Computed values

PdFe (Pm-3m), cell parameters taken from CoFe by r²SCAN => magnetic moment 1.70 Bohr magnetons per atom; vs observed: unstrained Fe0.5Pd0.5 (alloy, Fm-3m): saturation moment per atom 1.586 μB
ScIn2GaN4 (Cmmm), under uniaxial strain of +1.5% in the [001] direction by GGA-PBE => theoretical E_gap 0.43 eV
Sc2Se2Te (R3m) by DFT-LDA => ΔE_f -1.59 eV per atom
NaYAsBr (R3m), -1% (0001) biaxial strain by DFT-LDA => ε_zz (z normal to the (0001) plane) 0.840 %
D03-ordered Fe3Al by GGA-PBEsol => cell parameter a 5.662 Å, calculated density 7.120 g/cc, mean NN distance 2.452 Å; vs observed: a = 5.791 Å, density 6720 kg/m³ (DO3, nominal Fe3Al, alloy listed with about 2.5 wt% Cr and 1 wt% Nb)
La3Ag3Si2Ge (P-6), -1% (0001) biaxial strain by r²SCAN => ε_zz (z normal to the (0001) plane) 0.795 %
PdIn (Pm-3m), -1.5% uniaxial strain along [001] by GGA-PBEsol (remark: without LO-TO splitting) => highest optical phonon frequency at Γ 147 cm-1
Ti2NbN2 (R3m) by GGA-PBE => ΔE_f -1.35 eV per atom